DFT results

AlTaSe4 [P2/m, monoclinic]
functional: MACE-MPA-0 (machine-learned potential)
remark: doubtful: it includes the strain energy of another functional's geometry
heat of formation: -0.70 eV/atom

ordered Mo0.5W0.5S2, nanosheet, +6% biaxial strain in its plane
functional: hybrid DFT (HSE06)
E_vac − E_CBM: 4.84 eV

NaLiS2 [P3m1]
functional: WC
average electron effective mass: 0.50 m_e

ordered Zr0.5Ti0.5Si2 [F222, orthorhombic], +1.6% biaxial strain in the (010) plane
functional: DFT (r2SCAN)
a-axis lattice constant: 5.030 Å
b-axis lattice constant: 8.461 Å
c: 8.914 Å
mass density: 4.403 g/cm^3
mean nearest-neighbour (NN) spacing: 2.635 Å
shortest Si–neighbor distance in the first coordination shell: 2.613 Å

Se (selenium) [P3121, trigonal], +1.5% uniaxial strain along [0001]
functional: HSE06@PBE
remark: doubtful: the k-points may have missed a band edge, or a crossing of bands
calculated bandgap: 0.85 eV
measured: unstrained Se (hexagonal selenium, P3121): band gap 1.8 eV (quoted experimental value)

ordered Si0.5Ge0.5O2 [P21, monoclinic], -3% biaxial strain in the (001) plane
functional: DFT-PBE
distance from silicon to the furthest atom in its first coordination sphere: 1.639 Å
strain component in the direction normal to (001): 1.368 %

ordered Hg0.5Zn0.5Se [C2/m, monoclinic]
functional: DFT (LDA)
density of states N(E) averaged over approximately EF ± 0.2 eV: 0.406 states/eV per atom

BiTiO3 [R3m, rhombohedral]
functional: MACE-MPA-0 (machine-learned potential)
bulk elastic modulus: 107 GPa

FeCoMnNi [Pmmm]
functional: vdW-DF-cx
remark: not the ground state
mean atomic volume: 10.4 Å³ per atom

TlNb4O5F [P4/mmm, tetragonal]
functional: SCAN
remark: doubtful: it includes the strain energy of another functional's geometry
heat of formation: -2.39 eV/atom

Ta2NbSi6 [C222, orthorhombic], +1.2% uniaxial strain along [010]
functional: DFT-PBEsol
mean atomic volume: 14.5 Å³ per atom

ordered PbS0.5Se0.5 [P-4m2, tetragonal]
functional: LAK
remark: without LO-TO splitting
highest phonon wavenumber at q = 0 (without LO–TO splitting): 193 1/cm

MgSn2SSe2 [P-3m1, trigonal]
functional: DFT (r2SCAN)
remark: without LO-TO splitting
highest phonon wavenumber at q = 0 (without LO–TO splitting): 255 1/cm

CuF (copper(I) fluoride) [I4/mmm, tetragonal]
functional: DFT-PBEsol
density of states N(E) averaged over approximately EF ± 0.2 eV: 0.608 states/eV per atom
average band velocity magnitude at EF: 1.916 10⁵ m/s
spin polarisation near the Fermi level: -29.03 %
largest atomic spin magnetic moment: 0.070 μB

NaVO2 [R-3m], +3% biaxial strain in the (001) plane
functional: SevenNet-l3i5+D3(BJ) (machine-learned potential)
remark: not the ground state
mean atomic volume: 11.1 Å³ per atom

In2GaYN4 [Pm, monoclinic], at 3 GPa
functional: optB88-vdW
harmonic average of the effective mass of holes over crystal directions: 2.012 m_e